In the lab, TaIr (Pmma) shows a volume of 15.47 Å³/atom (diffraction). We ran PBEsol on TaIr [Pmma] and found that its volume per atom is 15.6 Å3/atom.
We ran PBEsol on hexagonal Ru9Al [#187] ((11-20) biaxial strain, ε = -0.5%) and found that its near-Fermi-level density of states (DOS, window half-width ≈ 0.2 eV) is 0.768 states/eV per atom, its total energy per atom referenced to zero strain is 1.415 meV/atom and its mean in-plane stress (negative in compression) is -3.281 GPa.
In the lab, Fe3Sn (P63/mmc) shows a magnetic anisotropy constant of -1.23 MJ/m³ (at 2 K, by magnetometry, on a single crystal). In the lab, unstrained Fe3Sn (D0_19, P63/mmc) shows an ordered moment of 2.27 μB (for Fe, 77 K). When hexagonal Fe3Sn [#194] (using the Fe3Ga cell parameters) is calculated with PBEsol, the near-Fermi-level density of states (DOS, window half-width ≈ 0.2 eV) is 0.747 states/eV per atom, the spin polarization around the Fermi energy is -38.48 %, the max. atomic spin moment ms is 2.000 μB, the magnetocrystalline anisotropy energy E_MCA (positive favors an easy axis) is -0.021 meV/atom, the uniaxial magnetocrystalline anisotropy constant Ku (positive for easy axis) is -0.286 MJ/m³ and the orbital moment m_orb of the most strongly magnetic element is 0.048 μB.
We ran HSE06 on cubic MoCr4Mg [#216] and found that its Hill-averaged Poisson ratio is 0.320, its polycrystalline longitudinal sound velocity is 7.050 km s⁻¹, its polycrystalline shear wave velocity is 3.628 km s⁻¹ and its elastic Debye temperature θD is 516.8 K.
We ran BEEF-vdW on Al6PSb5 [Pmmm] (at 4.5 GPa) and found that its volume per atom is 20.0 Å3/atom.
When Mg2TiCd [P4/mmm] is calculated with MACE-MPA-0 (machine-learned potential), the bulk modulus is 60 GPa.
We ran rev-vdW-DF2 on Pb2TeSe6 [P-31m] and found that its volume per atom is 26.2 Å3/atom.
We ran PBEsol+U+SOC on tetragonal Rb2MoOCl5 [#107] ((110) biaxial strain, ε = +2%) and found that its max. atomic spin moment ms is 1.002 μB and its magnitude of the largest atomic orbital magnetic moment is 0.043 μB.